Computed values

| crystal | symmetry | case | functional | remark | result | experimental value |
|---|---|---|---|---|---|---|
| rhombohedral ordered In₀.₅Al₀.₅P₀.₅Sb₀.₅ | R3m | Se atom occupying a Sb lattice site (SeSb), 1 in 7 | PBE | doubtful | electronic DOS in a window of about ±0.4 eV centered on the Fermi energy 0.155 states/eV per atom | - |
| NbMnP | Pnma | - | LDA | - | electronic DOS in a window of about ±0.4 eV centered on the Fermi energy 0.883 states/eV per atom; spin polarization P close to the Fermi level -29.99 %; largest on-site spin moment 0.777 μB | ordered moment = 1.2 μB (orthorhombic Pnma, for Mn, earlier magnetic structure determination) |
| TaSTe | I-4m2 | neutral Ta interstitial, 24-atom cell | LAK | - | electronic DOS in a window of about ±0.4 eV centered on the Fermi energy 0.358 states/eV per atom | - |
| Ti4O5 | I4/m | N substituting for O (5-fold site), 1 in 20 | GFN1-xTB (tight binding) | - | electronic DOS in a window of about ±0.4 eV centered on the Fermi energy 1.781 states/eV per atom | - |
| AgPd2AuSn2 | P-3m1 | Hg substituting for Au, 1 in 6 | TPSS | - | electronic DOS in a window of about ±0.4 eV centered on the Fermi energy 0.309 states/eV per atom | - |
| tetragonal ordered Hf₀.₅Ti₀.₅N | P4/mmm | neutral N vacancy defect (VN) (next to 2 Hf and 4 Ti), 32-atom cell | BLYP | - | electronic DOS in a window of about ±0.4 eV centered on the Fermi energy 0.405 states/eV per atom | - |
| rhombohedral SrCaIr₃O₈ | R3m | F atom occupying an O lattice site (FO) (site 3 of 4), 1 in 16 | r2SCAN | - | electronic DOS in a window of about ±0.4 eV centered on the Fermi energy 0.417 states/eV per atom | - |
| TaV2 | I41/amd | under -1.5% of biaxial strain in the (001) plane | revPBE | doubtful: the average over energy may be far from the value at the Fermi level itself, and can even change the other way | electronic DOS in a window of about ±0.4 eV centered on the Fermi energy 0.983 states/eV per atom | - |
| hexagonal TaWMo₂S₈ | P6̄m2 | neutral S vacancy defect (VS) (site 2 of 4), 36-atom cell | PBE+D3(BJ) | - | electronic DOS in a window of about ±0.4 eV centered on the Fermi energy 0.226 states/eV per atom | - |
| orthorhombic ordered Al₀.₅In₁.₅SbBi | Fmm2 | - | PBE+D3 | - | electronic DOS in a window of about ±0.4 eV centered on the Fermi energy 0.327 states/eV per atom | - |
| Ir3Al4 | C2/m | - | LDA | - | electronic DOS in a window of about ±0.4 eV centered on the Fermi energy 0.481 states/eV per atom | - |
| orthorhombic TaTi₃Si₄ | Pmmm | Sb atom occupying a Si lattice site (SbSi) (site 2 of 2), 1 in 16 | r2SCAN | - | electronic DOS in a window of about ±0.4 eV centered on the Fermi energy 0.536 states/eV per atom | - |
| monoclinic ordered Si₂.₅Ge₀.₅C₂ | Cm | - | PBEsol | - | electronic DOS in a window of about ±0.4 eV centered on the Fermi energy 0.103 states/eV per atom | - |
| 3R-calcium disilicide | R3̄m | under -1.2% of biaxial strain in the (0001) plane | LDA (VWN) | doubtful | electronic DOS in a window of about ±0.4 eV centered on the Fermi energy 0.230 states/eV per atom | - |
| tetragonal LaGa₆ | P4/nbm | - | LDA | doubtful | electronic DOS in a window of about ±0.4 eV centered on the Fermi energy 0.147 states/eV per atom | - |
| NbVB4 | Immm | - | r2SCAN | - | electronic DOS in a window of about ±0.4 eV centered on the Fermi energy 0.361 states/eV per atom | - |
| SrAlSn | P63/mmc | - | r2SCAN | - | electronic DOS in a window of about ±0.4 eV centered on the Fermi energy 0.209 states/eV per atom | - |
| hexagonal MoSiC₂ | P6₃mc | - | PBEsol | - | electronic DOS in a window of about ±0.4 eV centered on the Fermi energy 0.452 states/eV per atom | - |
| tetragonal ordered Co₂Hf₀.₅Zr₀.₅Si₂ | P4/mmm | Al atom occupying a Co lattice site (AlCo), 12.5% Al | PBE | - | electronic DOS in a window of about ±0.4 eV centered on the Fermi energy 0.551 states/eV per atom | - |
| NiAs-type NiTe | P63/mmc | under +0.5% of biaxial strain in the (0001) plane | PBE | - | electronic DOS in a window of about ±0.4 eV centered on the Fermi energy 0.648 states/eV per atom | - |
| cubic Nb₃As | Pm3̄n | Ge atom occupying an As lattice site (GeAs), 12.5% Ge | r2SCAN | - | electronic DOS in a window of about ±0.4 eV centered on the Fermi energy 0.727 states/eV per atom | - |
| pyrite-type iridium oxide | - | P atom occupying an O lattice site (PO), 6.25% P | PBEsol | - | electronic DOS in a window of about ±0.4 eV centered on the Fermi energy 0.584 states/eV per atom | - |
| monoclinic PtPdSe₄ | P2/m | - | rVV10 | - | electronic DOS in a window of about ±0.4 eV centered on the Fermi energy 0.367 states/eV per atom | - |
| TaWMo | I4mm | Nb substituting for Ta, 1 in 9 | PBEsol | - | electronic DOS in a window of about ±0.4 eV centered on the Fermi energy 0.457 states/eV per atom | - |